Simulation summary

When half-Heusler MgCuBi [F$\bar{4}$3m] is calculated with DFT-PBEsol, the resistivity at 300 K is 15 μΩ cm.

We ran r2SCAN+rVV10 on Ba$_2$Mg$_2$SeS$_3$ [C2/m] and found that its energy of formation is -2.0 eV per atom.

We ran DFT-PBEsol on CaZn [Cmcm] and found that its theoretical band gap is 0.0 eV.

When Si$_2$O$_3$I$_2$ [P321] is calculated with r2SCAN+rVV10, the highest vibration at Γ, without the longitudinal shift is 1101 cm⁻¹, the strongest Raman line between 120 and 400 cm⁻¹ is 142 cm⁻¹, the scattering efficiency of the strongest Raman line between 120 and 400 cm⁻¹ is 236.7 10⁻⁹ per cm and steradian, the scattering efficiency of all the Raman lines between 120 and 400 cm⁻¹, longitudinal ones aside is 320.5 10⁻⁹ per cm and steradian and the share of the strongest Raman line between 120 and 400 cm⁻¹ in the spectrum's area is 38 %.

We ran DFT-r2SCAN on YAl$_2$AsSe$_6$ [P1] and found that its theoretical least direct gap is 1.98 eV.

When LuCo$_3$O$_6$ [P2$_1$2$_1$2$_1$] is calculated with DFT-r2SCAN, the volume is 9 Å³ per atom.

We ran DFT-PBEsol on SrBe$_2$Ge$_2$ [I4/mmm] and found that its density is 4.99 g/cm³ and its states at Fermi level is 0.18 per eV per atom.

We ran DFT-r2SCAN on Au$_3$Cd [I4/mmm] and found that its volume is 18 Å³ per atom. Experiment gives Au3Cd (P4/mmm) a volume of 17.46 Å³/atom (diffraction).